Mo2GeSi3 (Cm) was studied in MACE-MPA-0 (machine-learned potential), where its lowest optical phonon at the zone centre (negative if imaginary) equals 171.3 cm⁻¹. Within r2SCAN, α-zinc diphosphide (+1% biaxial strain in the (001) plane) is found to have a volume of 19.9 Å³/atom. In experiments on unstrained ZnP2 (P41212), the volume is 19.99 Å³/atom (diffraction). Within r2SCAN+SOC, LaLuScAg3 (I4/mmm) (remark: doubtful: it includes the strain energy of another functional's geometry) is found to have a formation energy of -0.28 eV/atom. Ag₈Cu (I4/mmm) was studied in EAM (force field), where its volume equals 16.6 Å³/atom.